First-principles data

With DFT (PBEsol), we obtain for hexagonal Fe6BSi2 (P-62m) (+3% biaxial strain in the (0001) plane) a mean atomic volume of 10.6 Å³/atom.

With rev-vdW-DF2, we obtain for monoclinic ZrTiSe2S2 (P2/m) (+0.75% biaxial strain in the (100) plane) a mean atomic volume of 22.3 Å³/atom.

With PET-OMat-S (machine-learned potential), we obtain for orthorhombic HfTiMo2Si4 (Pmm2) (at 4.5 GPa) a mean atomic volume of 15.1 Å³/atom.

Calculations on rhombohedral Ba2AgAl (R3m) with HISS yield a mean atomic volume of 43.8 Å³/atom.

Calculations on tetragonal Li2MgSiS4 (I-4) with PET-MAD-S 1.6 (machine-learned potential) yield a mean atomic volume of 20.3 Å³/atom.

Calculations on cubic Ag3BiSe4 (P-43m) with DFT-LDA yield a mean atomic volume of 26.3 Å³/atom.

Calculations on monoclinic Lu2C2N4O (C2/c) with HSE06 hybrid DFT yield a mean atomic volume of 11.4 Å³/atom.

Calculations on orthorhombic Mg2CdY3Cu3 (Amm2) (-1.5% biaxial strain in the (001) plane) with DFT (PBEsol) yield a mean atomic volume of 20.1 Å³/atom.

With rMS-RPBEl, we obtain for Zr2Si (I4/mcm) (+0.75% uniaxial strain along [001]) a mean atomic volume of 19.5 Å³/atom. As measured, unstrained Zr2Si (I4/mcm) has a volume of 19.29 Å³/atom (diffraction).

With r2SCAN meta-GGA, we obtain for monoclinic Y2Al3Si2 (C2/m) (-2.4% biaxial strain in the (100) plane) a mean atomic volume of 18.3 Å³/atom. Experimentally, unstrained Y2Al3Si2 (C2/m) has a volume of 19.11 Å³/atom (293 K, diffraction).

With DFT (PBEsol), we obtain for hexagonal Na6CrS4 (P6_3mc) a mean atomic volume of 21.4 Å³/atom.

With SevenNet-l3i5 (machine-learned potential), we obtain for hexagonal Cd4Pd2GaAl (P-6m2) (-2.4% biaxial strain in the (0001) plane) a mean atomic volume of 18.7 Å³/atom.

Calculations on rhombohedral TaNb2CrN4 (R3m) with r2SCAN meta-GGA yield a mean atomic volume of 10.3 Å³/atom.

With EAM (force field), we obtain for hcp Ta (P63/mmc) a mean atomic volume of 18.4 Å³/atom. As measured, Ta (P-421m) has a volume of 18.34 Å³/atom (diffraction).

With PET-OMAD-S (machine-learned potential), we obtain for orthorhombic MgZn2HgSe4 (Ama2) a mean atomic volume of 24.7 Å³/atom.

With DFT (PBEsol), we obtain for CsUO3Br (P21/m) (+3% uniaxial strain along [010]) a mean atomic volume of 23.9 Å³/atom.

With HSE06 hybrid DFT, we obtain for orthorhombic In2Ga3AlAs6 (C222) (-1.5% biaxial strain in the (001) plane) a mean atomic volume of 24.2 Å³/atom.

Calculations on orthorhombic W2Ru5Ni (Amm2) (+2% biaxial strain in the (001) plane) with DFT (PBEsol) yield a mean atomic volume of 13.9 Å³/atom.

With PET-MAD-S 1.6+D3(BJ) (machine-learned potential), we obtain for orthorhombic CH4N2Se (Pmc2_1) a mean atomic volume of 11.5 Å³/atom.

Calculations on monoclinic C4H10 (P2_1/c) (at 1 GPa) with rVV10 yield a mean atomic volume of 6.9 Å³/atom.

Calculations on orthorhombic Gd2NiZn3 (Pmm2) with DFT (PBEsol) yield a mean atomic volume of 18.9 Å³/atom.

Calculations on orthorhombic TiCo6Si5 (Cmmm) with HSE06 hybrid DFT yield a mean atomic volume of 10.9 Å³/atom.

With BEEF-vdW, we obtain for Li2SiS3 (Cmc21) a mean atomic volume of 19.7 Å³/atom.

With DFT (PBEsol), we obtain for TlGeTe3 (P21/m) (at 0.5 GPa) (remark: doubtful: the cells may differ in a second way, such as a distortion that only some of them made, so their differences needn't come from the stated change) a mean atomic volume of 29.0 Å³/atom.

With SevenNet-l3i5 (machine-learned potential), we obtain for monoclinic ScGaAl2N4 (Cm) a mean atomic volume of 11.8 Å³/atom.

With r2SCAN meta-GGA, we obtain for tetragonal TiW3Co8 (P-4m2) a mean atomic volume of 12.3 Å³/atom.

With TM, we obtain for tetragonal ScAuHg (P4/mmm) a mean atomic volume of 19.3 Å³/atom.

With PET-OMat-S (machine-learned potential), we obtain for tetragonal MnN (I4/mmm) (+2% biaxial strain in the (001) plane) a mean atomic volume of 8.7 Å³/atom.

Calculations on Ge2Ga2Se5 (P-3m1) with vdW-DF-C09 yield a mean atomic volume of 22.0 Å³/atom.

With HISS, we obtain for rhombohedral Nb4W2AgCu (R-3m) a mean atomic volume of 16.6 Å³/atom.

Calculations on orthorhombic MnCo2B4 (Immm) with MACE-MPA-0 (machine-learned potential) yield a mean atomic volume of 7.4 Å³/atom.

With MACE-MPA-0 (machine-learned potential), we obtain for Lu2O3 (Cmcm) a mean atomic volume of 12.5 Å³/atom. Measurements on Lu2O3 (I213) find a volume of 14.02 Å³/atom (diffraction).